Calculated properties

Task: estimate the rev-vdW-DF2 result for β-MoB2 (R-3m).
Answer: cell volume per atom 9.1 A^3/atom
In the lab, MoB2 (P6/mmm) shows a volume of 8.36 Å³/atom (diffraction).

Q: What does rev-vdW-DF2 give for Ta6Zn7 (R-3m)?
A: The cell volume per atom is 15.4 A^3/atom.

Q: What does rev-vdW-DF2 give for MoF6 (Pnma) (remark: has imaginary modes)?
A: The cell volume per atom is 14.9 A^3/atom.
When it is measured, the volume is 14.21 Å³/atom (diffraction).

Task: estimate the rev-vdW-DF2 result for V4P3 (Cmcm).
Answer: cell volume per atom 13.1 A^3/atom

Q: What does rev-vdW-DF2 give for cubic Cu3N?
A: The cell volume per atom is 13.8 A^3/atom.
As measured, it has a volume of 13.87 Å³/atom (diffraction).

Task: estimate the rev-vdW-DF2 result for Ta2B (I4/mcm) (remark: has imaginary modes).
Answer: cell volume per atom 13.6 A^3/atom
In the lab, it shows a volume of 13.56 Å³/atom (diffraction).

Task: estimate the rev-vdW-DF2 result for NbBr5 (Pnma).
Answer: cell volume per atom 31.3 A^3/atom
When NbBr5 (P-1) is measured, the volume is 30.28 Å³/atom (215 K, diffraction).

Q: What does rev-vdW-DF2 give for Co2Si (Pnma) (remark: a lower electronic state may exist)?
A: The cell volume per atom is 10.5 A^3/atom.
In the lab, it shows a volume of 10.89 Å³/atom (diffraction).

Task: estimate the rev-vdW-DF2 result for AlI3 (P21/c).
Answer: cell volume per atom 41.8 A^3/atom
Measurements on it find a volume of 41.17 Å³/atom (diffraction).

Q: What does rev-vdW-DF2 give for TaP (I41md)?
A: The cell volume per atom is 15.8 A^3/atom.

Q: What does rev-vdW-DF2 give for CuO (P42/mmc) (remark: open d shells are described poorly without a U)?
A: The cell volume per atom is 11.0 A^3/atom.
Experimentally, CuO (C2/c) has a volume of 9.85 Å³/atom (diffraction).

Q: What does rev-vdW-DF2 give for Sc7Cl12 (R-3) (remark: has imaginary modes; open d shells are described poorly without a U)?
A: The cell volume per atom is 21.9 A^3/atom.